Calculated properties

| crystal | symmetry | case | theory | volume [Å3/atom] | measured |
|---|---|---|---|---|---|
| Mg$_2$Au intermetallic | No. 62 | - | r2SCAN meta-GGA | 19 | volume = 19.01 Å³/atom (diffraction) |
| thortveitite-type In$_2$Ge$_2$O$_7$ | No. 12 | - | r2SCAN meta-GGA | 13 | volume = 12.73 Å³/atom (300 K, diffraction) |
| AgCdVO$_4$ (silver cadmium vanadium oxide) | No. 63 | - | r2SCAN+rVV10 | 13 | AgCdVO4 (Pnma): volume = 13.29 Å³/atom (diffraction) |
| layered double perovskite BaSmCo$_2$O$_6$ | - | - | r2SCAN meta-GGA | 11 | - |
| NaCuTa$_2$N$_4$ (sodium copper tantalum nitride) | No. 164 | - | r2SCAN meta-GGA | 12 | - |
| In3NbMoS4 | P3m1 | - | vdW-DF3-opt2 | 21 | - |
| Ge$_2$S$_3$ | No. 9 | - | r2SCAN+rVV10 | 26 | - |
| Ca$_3$Ag$_3$Sb$_2$P | No. 189 | - | r2SCAN meta-GGA | 23 | - |
| ordered Sn$_{2.5}$Si$_{0.5}$O$_6$P | No. 9 | - | r2SCAN+rVV10 | 16 | - |
| SiTe2 | I-42d | - | r2SCAN+rVV10 | 33 | - |
| Ag$_3$O$_2$ (silver oxide) | No. 71 | - | DFT (PBEsol) | 14 | - |
| CsGeICl$_2$ | No. 8 | - | r2SCAN+rVV10 | 35 | - |
| SnClF | No. 129 | - | DFT (PBEsol) | 19 | SnClF (Pnma): volume = 22.59 Å³/atom (diffraction) |
| Ho$_2$Mg intermetallic | No. 63 | - | r2SCAN meta-GGA | 28 | - |
| Pd$_2$AgH$_2$ (palladium silver hydride) | No. 156 | - | r2SCAN meta-GGA | 11 | - |
| KAsF6 | P312 | - | r2SCAN+rVV10 | 16 | KAsF6 (R-3): volume = 14.17 Å³/atom (291 K, diffraction) |
| Ba2BiSb2 | Immm | - | DFT (PBEsol) | 35 | volume = 36.55 Å³/atom (293 K, diffraction) |
| RhNaCs2F6 | Fm-3m, No. 225 | - | DFT (PBEsol) | 16 | - |
| LuGaSiO5 | Pbam | - | r2SCAN meta-GGA | 10 | - |
| Mn3GeS4 | I4/mmm | - | r2SCAN+rVV10 | 18 | - |
| Sr2IrH4 | I4/mmm | - | r2SCAN meta-GGA | 15 | - |
| CaSn$_2$ intermetallic | No. 166 | - | r2SCAN meta-GGA | 32 | - |
| SbOI | Pnma | - | r2SCAN+D4 | 28 | - |
| Sr$_4$As$_2$O | No. 139 | no spin | r2SCAN+rVV10 | 27 | - |